DFT results

The (001) surface of Zr (Fm-3m) (6.7 Å film) was studied in DFT-LDA, where its theoretical band-gap energy equals 0.00 eV. Experiment gives bulk Zr (P63/mmc) a band gap of 0 eV (a metal, no gap).
rhombohedral In2AlGaO6 (R3) was studied in HSE06 hybrid DFT, where its theoretical band-gap energy equals 3.75 eV.
Within r2SCAN+rVV10, orthorhombic Sb2Se3 (Pnma) is found to have a theoretical band-gap energy of 0.95 eV. In the lab, it shows a band gap of 1.2 eV (orthorhombic, 0 K, approximate).
orthorhombic Al2BN3 (Amm2) was studied in rev-vdW-DF2, where its theoretical band-gap energy equals 2.61 eV.
Within DFT (PBEsol), the (10-10) surface of TiSi (P63/mmc) (8.9 Å film) is found to have a theoretical band-gap energy of 0.00 eV. Measurements on bulk TiSi (Pnma) find a band gap of 0 eV (metallic, no gap).
Within rev-vdW-DF2, an ultrathin sheet of 3R-MoS2 (5-layer slab) is found to have a theoretical band-gap energy of 0.75 eV.
Within GW (G0W0 from PBE), orthorhombic InAl3P2Sb2 (Pmm2) is found to have a theoretical band-gap energy of 0.95 eV.
Within WC, monoclinic ZrSnS4 (P2/m) is found to have a theoretical band-gap energy of 0.00 eV.
The (0001) surface of hcp Ni (P63/mmc) (6.0 Å film) was studied in DFT (PBEsol), where its theoretical band-gap energy equals 0.00 eV. Experiment gives bulk Ni (phase not stated) a band gap of 0 eV (a metal, no gap).
cubic Pb3SiGe4 (P-43m) was studied in DFT (PBE), where its theoretical band-gap energy equals 0.00 eV.
cubic SrSnO3 was studied in PBE+D3, where its theoretical band-gap energy equals 0.73 eV. Measurements on SrSnO3 (Pnma) find a band gap of 3.9 eV (powder, 295 K, UV-Vis-NIR reflectance).
the monoclinic BiS2 (001) surface (C2/m) (4.4-Å-thick slab) was studied in WC, where its theoretical band-gap energy equals 1.44 eV. When bulk BiS2 (C2/m) is measured, the optical gap is 1.1 eV (at an unstated temperature, by UV-Vis-NIR spectroscopy).
the hexagonal Ta5NbN6 (10-10) surface (P-62m) (13.5-Å-thick slab) was studied in rev-vdW-DF2, where its theoretical band-gap energy equals 0.00 eV.
An ultrathin sheet of orthorhombic MnOF (Pnma) (2-layer slab) was studied in PBE+U, where its theoretical band-gap energy equals 0.46 eV.
Within DFT (PBE), the tetragonal TiNiSi (100) surface (P4/nmm) (9.0-Å-thick slab) is found to have a theoretical band-gap energy of 0.00 eV.
Within r2SCAN meta-GGA, the rhombohedral AlBN2 (11-20) surface (R3m) (7.2-Å-thick slab) is found to have a theoretical band-gap energy of 2.31 eV.
Within DFT (PBE), the trigonal InGaSb2 (11-20) surface (P3m1) (4.5-Å-thick slab) is found to have a theoretical band-gap energy of 1.35 eV. As measured, bulk Ga0.5In0.5Sb (alloy, F-43m) has a band gap of 0.34 eV.
the orthorhombic LiTi2O4 (010) surface (Imm2) (10.0-Å-thick slab) was studied in DFT (PBEsol), where its theoretical band-gap energy equals 0.00 eV.
An ultrathin sheet of alpha-GeSe (1 monolayer) was studied in HSE06 hybrid DFT, where its theoretical band-gap energy equals 1.59 eV. Measurements on GeSe (Pnma) find a band gap of 1.26 eV (nanostructure, 4 layers, diffuse reflectance).
Within rSCAN, the hexagonal TaGe2 (0001) surface (P6222) (6.8-Å-thick slab) is found to have a theoretical band-gap energy of 0.00 eV. When bulk TaGe2 (C40, P6222) is measured, the band gap is 0 eV (a metal, no gap).
tetragonal Hf2Ag (I4/mmm) was studied in DFT (PBE), where its theoretical band-gap energy equals 0.00 eV.
the tetragonal SnSiC2 (110) surface (I-42d) (6.7-Å-thick slab) was studied in DFT (PBE), where its theoretical band-gap energy equals 0.52 eV.
Within PBE+D3, the rhombohedral Cd2PI (11-20) surface (R3m) (8.7-Å-thick slab) is found to have a theoretical band-gap energy of 1.47 eV.
monoclinic W2Mo2SeTe7 (Pm) was studied in DFT (PBE), where its theoretical band-gap energy equals 0.70 eV.
the rhombohedral InGaN2 (11-20) surface (R3m) (10.2-Å-thick slab) was studied in DFT (PBE), where its theoretical band-gap energy equals 0.63 eV. Experimentally, In0.5Ga0.5N (alloy, wurtzite, P63mc) has a band gap of 1.75 eV (film, 295 K, optical absorption).
OsRuAs4 (P2/m) was studied in HSE06 hybrid DFT, where its theoretical band-gap energy equals 1.20 eV.
Within PBE+rVV10L, a (10-10)-oriented film of InSc2N3 (approx. thickness: 11 Å, orientation: {211} (parent cubic basis), substitution: Sb for outermost N) is found to have a theoretical band-gap energy of 0.00 eV.
Within HSE06@PBE, the zinc-blende SiC (110) surface (hydrogen-terminated film, 9.2 Å thick) is found to have a theoretical band-gap energy of 2.99 eV. Experiment gives bulk SiC (β (cubic, diamond-type), F-43m) a band gap of 2.2 eV.
Within revPBE, the LiNbO3-type LiTaO3 (11-20) surface (7.8-Å-thick slab) is found to have a theoretical band-gap energy of 3.10 eV. When bulk LiTaO3 (R3c) is measured, the band gap is 4.71 eV (UV absorption edge).
An ultrathin sheet of monoclinic SnPtS2Se2 (Pm) (1 monolayer) was studied in HSE06@PBE, where its theoretical band-gap energy equals 1.58 eV.
Within r2SCAN meta-GGA, the (100) surface of beta-Ga2O3 (C2/m) (18.2 Å film) is found to have a theoretical band-gap energy of 2.60 eV. As measured, bulk Ga2O3 (β, C2/m) has an optical gap of 4.7 eV (single crystal, (100) face, UV transmission).
Within r2SCAN+D4, the (11-20) surface of LiCl (P63mc) (7.9 Å film) is found to have a theoretical band-gap energy of 6.66 eV. Experiment gives bulk LiCl (Fm-3m) a band gap of 9.5 eV (approximate, exciton absorption not clearly separated, optical absorption).